Crystal  Symmetry  Case  Theory  Remark  Mean atomic volume [A^3/atom]  measured
chalcopyrite CdSiAs2  I-42d  -1.5% biaxial strain in the (100) plane  GGA-PBEsol  -  23.4  -
Ca4Zn2N2BiSb  P4/mmm  -  TM  -  20.1  -
Ba₂MnTeO₆  I4/mmm  -  r²SCAN  not the ground state  13.9  Ba2MnTeO6 (Fm-3m): volume 13.91 Å³/atom (diffraction)
Zr₃TiC₂Sn₂  P3m1  -  r²SCAN  -  17.3  -
Ti  P6/mmm  +0.5% uniaxial strain along [0001]  rMS-RPBEl  -  17.3  unstrained Ti (P63/mmc): volume 17.64 Å³/atom (diffraction)
Ca₂YPt₂PdGa₃  Amm2  at 3 GPa  PET-MAD-S 1.6 (machine-learned potential)  doubtful: it relaxed to a cell whose proportions differ from the given one's by over 8%  19.1  -
C₄H₁₀N₄Te₂  P1̄  at 4 GPa  rVV10  -  9.8  -
CrRu₂Rh₆  C2/m  -  HSEsol  -  12.9  -
MgHg₂S₃  Cm  Cm order  r2SCAN+D4  -  24.6  -
double perovskite LiLa₂NbO₆  -  +0.5% uniaxial strain along [001]  GGA-PBEsol  -  12.7  -
La4Ni3PtO10  P-1  -1% biaxial strain in the (001) plane  r²SCAN  -  12.9  -
cubic perovskite SrSiO₃  -  -  r2SCAN0  -  9.6  SrSiO3 (C2/c): volume 14.92 Å³/atom (293 K, diffraction)
HgPbSSe  P2/m  -  GGA-PBEsol  doubtful: the cell's symmetry or starting geometry may have kept it from a lower structure  33.7  -
MgLaYAl  P42/mmc  -  r²SCAN  -  27.2  -
C18H10S4  P-1  at 2 GPa  HSE06+D3  -  10.9  -
Cd₃Pb₂Se₃TeS  Cm  -  GGA-PBEsol  -  31.8  -